- In5ScN6 (P31m): PET-MAD-S 1.6 (machine-learned potential) elastic modulus C44 49.41 GPa, ν_VRH 0.328, polycrystalline longitudinal sound velocity 5.713 km s⁻¹, isotropic aggregate V_S 2.893 km s⁻¹, Θ_D (elastic) 387.9 K
- tetragonal Ga3AlSb2As2 (P-4m2, #115): SevenNet-l3i5 (machine-learned potential) elastic modulus C44 28.54 GPa
- tetragonal LuPtGa2 (P4/mmm, #123): PET-OMat-S (machine-learned potential) elastic modulus C44 43.71 GPa, ν_VRH 0.343, polycrystalline longitudinal sound velocity 3.553 km s⁻¹, isotropic aggregate V_S 1.736 km s⁻¹, Θ_D (elastic) 221.2 K
- cubic platinum (Fm-3m, #225): DFT (PBE) elastic modulus C44 65.84 GPa, ν_VRH 0.396, polycrystalline longitudinal sound velocity 3.963 km s⁻¹, isotropic aggregate V_S 1.647 km s⁻¹, Θ_D (elastic) 222.1 K; vs experiment: C44 = 76.5 GPa (single crystal, 300 K), Poisson's ratio = 0.39 (298 K), longitudinal speed of sound = 4.08 km/s (ultrasonic), transverse speed of sound = 1730 m/s (293 K), Debye temperature = 230 K (approximate value)